DFT results

Crystal & Space group & System & Theory & Remark & Result & measured \\
\hline
bct Si & I4/mmm, tetragonal & - & LDA & - & volume per atom 20.9 Å³/atom & Si (Fd-3m): volume 20.02 Å³/atom (298 K, diffraction) \\
MoSiC2 & P63mc & - & PBE & - & D(E) averaged from about 0.4 eV below to about 0.4 eV above E$_{F}$ 0.515 states/eV per atom & - \\
Ti6CN5 & P-1 & O substituting for N (site 1 of 3), 1 in 10 & PBEsol & - & D(E) averaged from about 0.4 eV below to about 0.4 eV above E$_{F}$ 0.392 states/eV per atom & - \\
GaAlNAs & P3m1, trigonal & neutral Al$_{\mathrm{i}}$, 36-atom cell, from the pure elements & PBE & - & defect formation enthalpy ΔH$_{f}$ -2.05 eV & - \\
GaAl3PSbAs2 & Amm2 & - & PBE & - & direction-averaged hole mass m$_{h}$ (harmonic mean) 0.161 m_e; Voigt–Reuss–Hill shear modulus 38.18 GPa; VRH-averaged elastic modulus E 95.45 GPa; highest zone-center phonon frequency of the computed cell 379.8 cm⁻¹; mixing energy relative to GaAl$_{3}$PSb$_{3}$ and GaAl$_{3}$PAs$_{3}$ in the Amm2 structure 18.31 meV atom⁻¹ & - \\
Mo$_{2}$N & R$\bar{3}$m, rhombohedral & - & PBEsol & - & D(E) averaged from about 0.2 eV below to about 0.2 eV above E$_{F}$ 0.563 states/eV per atom; average electron speed at the Fermi level 4.146 10⁵ m/s & - \\
LiPdGa$_{2}$ & Fm$\bar{3}$m, cubic & Pb$_{\mathrm{Ga}}$, 1 in 16 & PBE & - & length of lattice vector a 6.252 Å; avg. dopant–NN distance (8 neighbors) 2.820 Å; relative variation of the volume per atom 3.034 % & - \\
hexagonal WN(11$\bar{2}$0) surface & P$\bar{6}$m2, hexagonal & 8.5 Å film & PBE & - & D(E) averaged from about 0.2 eV below to about 0.2 eV above E$_{F}$ 0.516 states/eV per atom & - \\
Au$_{2}$InSn & Pmn2$_{1}$, orthorhombic & - & PBEsol & - & theoretical E$_{g}$ 0.00 eV & - \\
ZrAsP & Pmc21 & - & PET-OMat-S (machine-learned potential) & - & Voigt–Reuss–Hill shear modulus 73.72 GPa; VRH-averaged elastic modulus E 182.4 GPa; highest zone-center phonon frequency of the computed cell 326.1 cm⁻¹; mixing energy relative to ZrAs$_{2}$ and ZrP$_{2}$ in the Pnma structure 22.52 meV atom⁻¹ & - \\
MgZn$_{3}$O$_{4}$ & Pm$\bar{3}$m, cubic & - & PBE & - & crystallographic density D$_{x}$ 5.866 g/cm^3; average nearest-neighbor distance ⟨d$_{NN}$⟩ 2.159 Å; length of lattice vector a 4.318 Å; avg. distance from Zn to its 6 NNs 2.159 Å; avg. distance from Mg to its 6 NNs 2.159 Å & - \\
orthorhombic PdS$_{2}$ & - & - & rev-vdW-DF2 & - & D(E) averaged from about 0.4 eV below to about 0.4 eV above E$_{F}$ 0.255 states/eV per atom & - \\
WMo3S4Se4 & P3m1 & Sb substituting for Mo (site 1 of 3), 1 in 9 & PET-OMat-S+D3(BJ) (machine-learned potential) & - & substitution energy 4.69 eV & - \\
Sc2Au2SnGe & P-4m2 & - & PBEsol & - & Voigt–Reuss–Hill shear modulus 47.49 GPa; VRH-averaged elastic modulus E 123.7 GPa; mixing energy relative to ScAuSn and ScAuGe in the F$\bar{4}$3m structure 13.24 meV atom⁻¹; Poisson's ratio (Voigt–Reuss–Hill average) 0.303; longitudinal sound velocity v$_{l}$ (polycrystalline) 4.338 km s⁻¹; polycrystalline shear wave velocity 2.308 km s⁻¹ & - \\
3R-Ta$_{2}$CS$_{2}$ & - & P$_{\mathrm{S}}$, 1 in 14 & LDA & doubtful: it includes the strain energy of another functional's geometry & substitution energy 1.85 eV & - \\
HgZnTe2 & R3m & (11-20) surface, 6.8 Å film & revPBE & - & valence band maximum below the vacuum level 5.06 eV & - \\